How well do first-principles methods describe NpBe13 (Fm-3c)?

Band gap. Calculations give 0.00 eV with DFT (r2SCAN). Experiment gives 0 eV (a metal, no gap).

Density. Calculations give 4.38 g/cm³ with DFT (r2SCAN). Measurements give 4.347 g/cm³ (X-ray density).